Calculated properties

Compound  Symmetry  System  lab value  Functional  Remark  Net moment [μB/atom]
AlInGa₂Cu₂O₈  Pm, No. 6  -  -  DFT (PBEsol)  -  0.12
Ge₂WCrTe₆  R3, No. 146  2D slab, 2 monolayers  -  DFT-LDA  -  0.23
NbMnP  Pnma  -  -  RPBE  -  0.38
Mn₂SiGe  P2₁, No. 4  -  MnSi0.5Ge0.5 (alloy, B20 cubic chiral, P213): saturation moment per atom = 0.5 μB (high-field magnetization)  DFT-LDA  -  0.45
LaCo₃NiZn  P6̄m2, No. 187  -  -  DFT (PBE)  -  0.61
CoNiCu (110) surface  I4mm, No. 107  t_film = 3.5 Å  -  DFT (PBE)  -  0.84
Mn₆AlGaC₂  Fm3̄m, No. 225  -  -  AM05  -  0.81
inverse Heusler Mn₂RuSi (110) surface  -  t_film = 8.1 Å  -  DFT (PBEsol)  doubtful  0.87